First-principles data

| compound | symmetry | case | method | remark | result | observed |
|---|---|---|---|---|---|---|
| BSiAsN4 | R3 | - | HSE06+BSE | - | lowest direct exciton binding energy 1.098 eV; optical gap (lowest bright exciton) 4.558 eV; index of refraction n at a wavelength of 589 nm accounting for electron-hole attraction 2.033 | - |
| Ti6TlInN2 | P4/mmm | - | HSE | - | calculated band gap 0.00 eV | - |
| BaBiSbO6 | P312 | - | r²SCAN | - | volume per atom 16.7 A^3/atom | - |
| PdNiInSn | P4mm | -2.4% uniaxial strain along [001] | r²SCAN | - | length of lattice vector a 3.637 Å; c 5.327 Å; density ρ 9.397 g/cc; mean nearest-neighbour (NN) spacing 2.598 Å; shortest Pd–neighbor distance in the first coordination shell 2.575 Å; maximum distance from Pd to its first-shell neighbors 3.070 Å | - |
| SrAu2Al2 | P4/nmm | - | r²SCAN | - | volume per atom 21.2 A^3/atom | - |
| Ti3S2Se2Te2 | P3m1 | - | r²SCAN+D3(BJ) | - | DOS within ~0.2 eV of E_F 0.523 states/eV per atom | - |
| GaBSb2 | Aem2 | - | vdW-DF-cx | - | DOS within ~0.2 eV of E_F 0.312 states/eV per atom | - |
| Cd4Pd2GaAl | P-6m2 | +1.2% biaxial strain in the (0001) plane | r²SCAN-L | - | DOS within ~0.2 eV of E_F 0.245 states/eV per atom; average in-plane stress (tensile positive) 2.266 GPa | - |
| C2H8ClN5O | P-1 | -1.5% uniaxial deformation along [001] | optB86b-vdW | doubtful | electron effective mass 4.38 m_0 | - |
| Hf3Zr2TiCu6 intermetallic | Cmm2 | - | HSE | - | volume per atom 16.8 A^3/atom | - |
| CaGaGe (calcium gallium germanide) | P63/mmc | - | GGA-PBEsol | - | DOS within ~0.4 eV of E_F 0.225 states/eV per atom | - |
| RuCu3Al3 intermetallic | R3m | +1% uniaxial deformation along [11-20] | optPBE-vdW | - | DOS within ~0.2 eV of E_F 0.542 states/eV per atom | - |
| V5Al intermetallic | C2/m | - | WC | - | DOS within ~0.2 eV of E_F 1.290 states/eV per atom | - |
| CoCl3 (cobalt chloride) | R-3 | - | vdW-DF2 | - | C33 29.72 GPa; C44 4.99 GPa; Voigt-Reuss-Hill Poisson ratio ν_VRH 0.281 | - |
| HfCo2Sn intermetallic | Pm-3m | - | r²SCAN | doubtful | DOS within ~0.4 eV of E_F 0.219 states/eV per atom | - |
| V6NiPd intermetallic | Pm-3 | - | HSE | doubtful: it includes the strain energy of another functional's geometry | formation enthalpy -0.15 eV atom⁻¹ | - |
| Ag3Mn3VTe8 (silver manganese vanadium telluride) | R-3m | - | PET-OMat-S (machine-learned potential) | - | K_0 46 GPa | - |
| C10H10FeN4O10 | P-1 | - | HSE | - | electron effective mass 4.24 m_0 | - |
| AlMnPd6 intermetallic | P4/mmm | - | PBEsol+SOC | - | DOS within ~0.2 eV of E_F 0.840 states/eV per atom; maximum site-projected spin moment 3.705 μB; largest absolute orbital contribution to an atom's magnetic moment 0.011 μB | - |
| Mo2Ir intermetallic | Cmcm | in the unit cell of Fe2Ir | GGA-PBEsol | - | DOS within ~0.2 eV of E_F 0.685 states/eV per atom | - |
| CS2 | Cmce | at 0.5 GPa | r²SCAN+D3(BJ) | - | calculated minimum vertical band gap 3.089 eV | - |
| calcite-type InBO3 | - | +2% uniaxial deformation along [1-100] | r²SCAN | - | harmonic mean of the directional hole effective masses 1.519 m_0; strain energy E_s 2.884 meV/atom; uniaxial tensile stress (negative in compression) 4.601 GPa | - |
| Ga6N3PAs2 | P3m1 | - | SG4 | - | DOS within ~0.4 eV of E_F 0.090 states/eV per atom | - |
| C16F8I2 | P21/c | at p = 8 GPa | HSE06+D3(BJ) | - | calculated minimum vertical band gap 2.603 eV; harmonic mean of the directional hole effective masses 1.495 m_0 | - |
| Sn3Pb2Si3 (tin lead silicide) | P3m1 | in the unit cell of Sn3Ge2Si3 | HSE | - | DOS within ~0.2 eV of E_F 0.074 states/eV per atom | - |
| Mg2Rh3Pt intermetallic | R-3m | at p = 2.5 GPa | GGA-PBEsol | - | DOS within ~0.2 eV of E_F 0.654 states/eV per atom | - |
| NiAs-type MgTe | - | (0001) biaxial strain, ε = +1.5% | DFT-LDA | - | volume per atom 26.1 A^3/atom | unstrained MgTe (P63mc): volume = 33.00 Å³/atom (diffraction) |
| Cd4La3GdPd8 intermetallic | R-3m | - | GGA-PBEsol | - | volume per atom 20.9 A^3/atom | - |
| Mo3Al intermetallic | Fm-3m | - | HSE | - | DOS within ~0.2 eV of E_F 0.603 states/eV per atom; average Fermi velocity 5.908 10⁵ m/s | - |
| Cu2HgSnS2Se2 | P1 | - | r²SCAN | - | density ρ 6.044 g/cc; mean nearest-neighbour (NN) spacing 2.381 Å; length of lattice vector a 6.929 Å; unit-cell edge length b 6.971 Å; c 8.038 Å | - |
| TaAs (tantalum arsenide) | Pnma | - | r²SCAN | - | DOS within ~0.2 eV of E_F 0.365 states/eV per atom | - |
| CoPd | P3m1 | - | GGA-PBEsol | - | DOS within ~0.2 eV of E_F 0.928 states/eV per atom; average Fermi velocity 3.522 10⁵ m/s; spin polarization P close to the Fermi level -57.04 %; maximum site-projected spin moment 1.807 μB; MAE per atom (> 0 for easy axis) 0.089 meV/atom; volumetric magnetocrystalline anisotropy K_mc (positive for easy axis, negative for easy plane) 1.129 MJ/m³ | CoPd (phase not stated): ordered moment = 2 μB (for Co, neutron diffraction) |